First-principles data

| Formula | Symmetry | Case | Theory | Remark | Result | experimental value |
|---|---|---|---|---|---|---|
| Cd$_{2}$ZnBeTe$_{4}$(001) | No. 82 | - | r²SCAN | - | E$_{surf}$ 0.44 J/m^2 | - |
| Rb3SrIO6 | C2/m | - | r²SCAN | - | net magnetization 0.00 μB/atom | - |
| Tl$_{4}$TiS$_{4}$ | No. 14 | - | HSE06 | - | calculated lowest direct bandgap 2.97 eV | - |
| Li$_{3}$BiMg$_{2}$O$_{6}$ | No. 70 | - | r2SCAN+rVV10 | - | net magnetization 0.00 μB/atom | - |
| PdCuAu$_{3}$ | No. 12 | - | r²SCAN | - | net magnetization 0.00 μB/atom | - |
| Sr$_{12}$Ca$_{4}$BiAs$_{3}$Te$_{10}$ | No. 6 | - | r2SCAN+rVV10 | - | modulus of rigidity 21 GPa; Young's modulus E 52 GPa | - |
| BeAl$_{2}$GeN$_{4}$(102) | No. 121 | - | r²SCAN | - | ionization energy 5.34 eV | - |
| NaBC | No. 194 | - | r²SCAN | - | volume 9.4 A^3/atom | - |
| Ti$_{9}$In$_{4}$C$_{6}$ | No. 164 | - | r²SCAN | - | bulk elastic modulus 150 GPa | - |
| Li$_{4}$Ca$_{4}$Si$_{2}$S$_{5}$(01$\bar{1}$2) | No. 164 | - | r²SCAN | may be polar | E$_{surf}$ 0.71 J/m^2 | - |
| Ni$_{3}$Pt$_{3}$GeSi$_{2}$(20$\bar{2}$1) | No. 189 | spin-paired calculation | r²SCAN | - | vacuum work function 4.89 eV | - |
| Sc$_{4}$ZrN$_{5}$(010) | No. 71 | - | r²SCAN | - | E$_{surf}$ 1.44 J/m^2 | - |
| BaRh2Sb2 | I4/mmm | - | r2SCAN+rVV10 | - | modulus of rigidity 29 GPa; Young's modulus E 75 GPa | - |
| Y$_{2}$MnIr$_{5}$B$_{2}$ | No. 127 | - | r²SCAN | - | bulk elastic modulus 208 GPa | - |
| Ba2Sc5Pt4Sb5S2 | I-4m2 | - | r²SCAN | - | surface energy of the most stable facet and termination 0.27 J/m^2; work function Φ for the most stable facet and termination 1.45 eV | - |
| BeSiB$_{2}$N$_{4}$ | No. 7 | - | HSE06 | - | ΔH$_{f}$ -1.20 eV atom⁻¹ | - |
| TlSb$_{3}$(N$_{3}$)$_{12}$ | No. 1 | - | r2SCAN+rVV10 | - | volume 13.6 A^3/atom | - |
| Ti3HgC2 | P63/mmc | - | r²SCAN | - | ΔH$_{f}$ -0.81 eV atom⁻¹ | - |
| Th$_{2}$MoO$_{4}$(AsO$_{4}$)$_{2}$ | No. 15 | - | r²SCAN | - | calculated E$_{g}$ 4.04 eV | - |
| GeB$_{3}$O$_{6}$ | No. 205 | - | r²SCAN | - | volume 13.4 A^3/atom | - |
| EuZn$_{7}$Ni$_{8}$(CN)$_{32}$ | No. 111 | - | r²SCAN | - | mass per unit volume 2.17 g/cm3; energy above the convex hull of competing phases 257 meV/atom; cohesive energy of the solid 5.44 eV atom⁻¹ | - |
| Ac2MgGeO6 | Cmc21 | - | HSE06 | - | net magnetization 0.00 μB/atom | - |
| CsCuHfS$_{3}$ | No. 11 | - | r²SCAN | - | net magnetization 0.00 μB/atom | - |
| V$_{3}$B$_{4}$ | No. 71 | - | r²SCAN | - | bulk elastic modulus 292 GPa | - |
| KNH$_{2}$ | No. 11 | - | vdW-DF3-opt2 | - | volume 12.8 A^3/atom | volume = 13.86 Å³/atom (diffraction) |
| LaAlN$_{2}$ | No. 122 | - | HSE06 | - | calculated lowest direct bandgap 3.41 eV | - |
| CaGeO$_{3}$ | No. 88 | interstitial Ni | the study of a defect (r2SCAN, against HSE06's band edges) | - | mid-gap defect formation energy in the most favourable chemical-potential limit 2.12 eV; E$_{f}$(Ni_i) at E$_{F}$ = E$_{VBM}$ + E$_{g}$/2 with μ_Ni at its elemental value 2.12 eV | - |
| Zr28Ti8In8Pb5SnC20Bi6Te | Cm | - | r²SCAN | - | energy above the convex hull of competing phases 63 meV/atom; cohesive energy of the solid 5.96 eV atom⁻¹; DOS at the Fermi level 0.33 per eV per atom | - |
| SnSi$_{9}$ | No. 9 | - | r²SCAN | - | net magnetization 0.00 μB/atom | - |
| BaNb2O6 | Fd-3m | - | HSE06 | - | calculated lowest direct bandgap 4.77 eV | BaNb2O6 (C2221): band gap = 3.77 eV (powder, diffuse reflectance) |
| PbNiO$_{3}$ | No. 161 | - | HSE06 | - | net magnetization 0.00 μB/atom | - |
| TiSe$_{5}$ | No. 63 | - | r2SCAN+rVV10 | - | exfoliation energy 17.7 meV/Å^2 | - |